Calculations on rutile-type ZrO2 ((100) plane strained biaxially by +2.4%, remaining dimensions unchanged) with DFT-PBE yield an energy relative to the unstrained structure of 20.50 meV/atom and a ⟨σ∥⟩ (tension positive) of 10.33 GPa. Measurements on unstrained SrTiO3 (Pm-3m) find an electronic permittivity of 6.1 (from refractive index squared). With DFT-PBEsol, we obtain for tausonite (SrTiO3) (uniaxial strain ε = -1.5% along [001]) a lowest ω_opt(Γ) (< 0 if imaginary) of -102.9 cm⁻¹ and a mean clamped-ion dielectric constant of 6.342. With MACE-MPA-0 (machine-learned potential), we obtain for trigonal YbMn2SbBi (P3m1, trigonal) a shear modulus (VRH average) of 11.92 GPa, a Hill-averaged Young's modulus of 32.23 GPa, a C11 of 56.26 GPa, a C12 of 24.47 GPa, a C13 of 26.72 GPa and a C33 of 57.25 GPa. Calculations on orthorhombic CsCdF2I (Pmmm, orthorhombic) ((001) in-plane biaxial strain of +1%) with DFT-PBE yield a harmonic average of the effective mass of holes over crystal directions of 0.753 m₀, an energy relative to the unstrained structure of 0.843 meV/atom and a ⟨σ∥⟩ (tension positive) of 0.593 GPa. Calculations on WMoS3Se (P3m1) (-3% biaxial strain in the (0001) plane) with PBE+D3(BJ) (remark: without LO-TO splitting) yield a highest optical phonon frequency at Γ of 453 cm⁻¹. With DFT-PBE, we obtain for rhombohedral Zn3Ga2O6 (R3m, rhombohedral) ((0001) in-plane biaxial strain of +1%) a strain perpendicular to the (0001) plane of -0.759 %. Calculations on trigonal Al2NP (P3m1, trigonal) with MACE-MPA-0+D3(BJ) (machine-learned potential) yield a shear modulus (VRH average) of 44.75 GPa, a Hill-averaged Young's modulus of 119.8 GPa, a C11 of 172.5 GPa, a C12 of 86.05 GPa, a C13 of 91.98 GPa and a C33 of 245.2 GPa. Experimentally, MgZn2 (P63/mmc) has a volume of 16.23 Å³/atom (diffraction). Calculations on C15 MgZn2 (Fd-3m, cubic) with DFT-PBE yield a cell volume per atom of 16.7 A^3/atom.